HSEsol predicts that ceria (CeO2) [Fm-3m] (-1.5% biaxial strain in the (001) plane) has a calculated direct gap Eg,dir of 3.724 eV. Experiment gives unstrained CeO2 (cubic fluorite, Fm-3m) a smallest direct gap of 3.27 eV (powder, UV-vis absorption). PET-MAD-S 1.6 (machine-learned potential) predicts that TiZrC [R3m] has an atomic volume of 15.4 Å3/atom. PET-MAD-S 1.6 (machine-learned potential) gives marcasite-type FeSe₂ [Pnnm] (-2.4% biaxial strain in the (100) plane) a strain energy of 14.69 meV atom⁻¹ and a mean biaxial stress (tension positive) of -6.255 GPa. PBEsol predicts that CaCN₂ [R3̄m] (+0.75% biaxial strain in the (0001) plane) has a bulk elastic modulus of 72 GPa. HSE06 predicts that GeC7 [P-43m] has a calculated VBM–CBM gap of 3.49 eV. optB88-vdW gives GaScIn2N4 [I-4m2] a density of states N(E) averaged over approximately EF ± 0.2 eV of 0.013 states/eV per atom. rev-vdW-DF2 gives Mg₄K₄Sb₃P [I4mm] (remark: doubtful) a hole conductivity effective mass (directional harmonic mean) of 0.511 m_0. PBEsol gives B3 AlP (at 4.5 GPa) a Poisson's ratio νH in the Hill approximation of 0.310, a vL (polycrystal) of 8.182 km/s, a S-wave velocity of the polycrystalline material of 4.290 km/s and a Debye temperature from elastic constants of 530.7 K. In experiments on AlP (F-43m) at ambient pressure, the Debye temperature is 687 K (300 K). RPBE predicts that CsCl-type AlCo (remark: without LO-TO splitting) has a highest optical phonon frequency at Γ of 320 cm⁻¹. HSE06@PBE predicts that Ga₃InP₄ [I4̄2m] (on the lattice of InGa3As4) has a calculated VBM–CBM gap of 1.25 eV. r2SCAN gives MoW₂ [I4/mmm] an atomic volume of 15.8 Å3/atom. r2SCAN predicts that AlRu₂Mo [Fm3̄m] (remark: without LO-TO splitting) has a highest optical phonon frequency at Γ of 318 cm⁻¹.